Computed values

Task: estimate the SCAN result for half-Heusler ZrIrSb.
Answer: volume 20.6 Å³/atom

Q: What does PBEsol give for rhombohedral Ge₃Si₆C (#160)?
A: The volume is 18.8 Å³/atom.

Task: estimate the PET-OMat-S (machine-learned potential) result for orthorhombic Mo₂Ru₃Ag₂Rh (#38).
Answer: volume 15.1 Å³/atom

Q: What does MEAM (force field) give for orthorhombic Ti₅Pd (#65) (under uniaxial strain of +2% in the [100] direction)?
A: The volume is 16.8 Å³/atom.

Task: estimate the MACE-MPA-0 (machine-learned potential) result for Na3AuO (Pm-3m) (+2% biaxial strain in the (001) plane).
Answer: volume 21.0 Å³/atom

Task: estimate the PBEsol result for trigonal GaAl₂N₂P (#156) (under uniaxial strain of -0.75% in the [11-20] direction).
Answer: volume 13.6 Å³/atom

Q: What does optB86b-vdW give for zinc blende GaSb (+0.8% equibiaxial strain in (111))?
A: The volume is 29.6 Å³/atom.

Q: What does HSE06 give for tetragonal Li₃NbO₄ (#139) (P = 6 GPa)?
A: The volume is 8.4 Å³/atom.
When Li3NbO4 (C2/m) at ambient pressure is measured, the volume is 9.39 Å³/atom (20 K, diffraction).